Calculated properties

At the DFT-r2SCAN level, TiIr in Cmmm, #65 (-0.75% biaxial strain in the (001) plane) shows a lattice constant a of 5.893 Å, a lattice constant b of 6.791 Å, a lattice constant c of 2.937 Å, a density of 13.57 g/cm³, a mean distance to the nearest neighbour of 2.648 Å and a shortest distance from Ir to its first shell of neighbours of 2.648 Å. At the PET-MAD-S 1.6 (machine-learned potential) level, Ca₂Cu₂In in Immm, #71 shows a bulk modulus of 52 GPa. At the DFT (LDA) level, YOs in P63/mmc shows a formation energy of -0.11 eV/atom. According to DFT-PBEsol, beta-cristobalite silicon dioxide in I4̄2d, #122 (+2% uniaxial strain along [100]) (remark: without LO-TO splitting) has a highest zone-center phonon of 1121 cm-1. As measured, unstrained SiO2 (P42/mnm) has a highest zone-centre phonon of 966.2 cm⁻¹ (Raman). At the r2SCAN+SOC level, LaYPd₂ in Fm3̄m, #225 shows a formation energy of -0.81 eV/atom. At the rVV10 level, Pd₃FeAg₂ in P4/mmm, #123 shows a magnetic moment of 0.61 μB/atom. According to DFT-HSE06, rhenium triboride in R3̄m, #166 has a density of states within about 0.2 eV of the Fermi level of 0.251 states/eV per atom. At the DFT-PBEsol level, BaPtZnIn in R3m (+0.75% uniaxial strain along [0001]) shows a volume of 25.9 Å³/atom. At the r2SCAN+SOC level, Ti4C3N in Cmmm shows a formation energy of -1.31 eV/atom. At the EAM (force field) level, cubic Laves phase ZrNi₂ shows a volume of 13.4 Å³/atom. In experiments on it, the volume is 13.78 Å³/atom (diffraction). According to r2SCAN+D4, AgGaSSe in R3m, #160 has a volume of 23.7 Å³/atom. At the DFT-r2SCAN level, B19 TiAu (+0.5% biaxial strain in the (001) plane) shows a volume of 16.9 Å³/atom. As measured, unstrained TiAu (Pm-3m) has a volume of 17.23 Å³/atom (diffraction). At the r2SCAN+D3(BJ) level, vanadium diselenide in R3̄m, #166 shows a magnetic moment of 0.36 μB/atom. According to rVV10, HfZr₂C₂ in R3̄m, #166 (remark: doubtful: it includes the strain energy of another functional's geometry) has a formation energy of -0.76 eV/atom. According to DFT-r2SCAN, CaIn₂PbBr₆ in R3, #146 (+3% uniaxial strain along [0001], other dimensions held) has an energy relative to the unstrained cell of 1.781 meV/atom and a uniaxial stress, positive in tension of 0.508 GPa. At the HSE12 level, GaBNAs in Pmc2₁, #26 shows a computed smallest direct gap of 0.908 eV.